Simulation summary

## monoclinic HfSSe [C2/m]
PBE+D3(BJ) results
lattice constant a: 13.44 angstrom
unit cell dimension b: 3.656 angstrom
lattice parameter c: 6.321 angstrom
ρ: 6.959 g/cm^3
⟨d_NN⟩: 2.579 angstrom
β angle of the conventional unit cell: 117.1 °

## CoNi3B2 [Fmm2], -2% uniaxial strain along [001]
PBEsol results
lattice constant a: 4.210 angstrom
unit cell dimension b: 6.996 angstrom
lattice parameter c: 6.826 angstrom
ρ: 8.479 g/cm^3
⟨d_NN⟩: 2.090 angstrom
min. Co–1NN distance: 2.108 angstrom

## trigonal TaNbN2 [P3m1]
vdW-DF-C09 results
E_f: -1.16 eV atom⁻¹

## 4H-ZnS [P63mc], started as P63mc (form 1)
PBEsol results
average volume per atom: 19.1 Å³ per atom
lab value: volume = 19.81 Å³/atom (4-layer polytype, diffraction)

## TiVFe2 [P4/mmm], +1% biaxial strain in the (001) plane
PBEsol results
average volume per atom: 12.0 Å³ per atom

## orthorhombic Sn9Pb3O16 [C222]
PBEsol results
theoretical energy band gap: 0.29 eV

## trigonal In2AlP2As [P3m1], at 2 GPa
PBE+D4 results
average volume per atom: 24.1 Å³ per atom

## rhombohedral CdSnS3 [R3m]
PBE+D3(BJ) results
density of states within about 0.2 eV of the Fermi energy: 0.238 states/eV per atom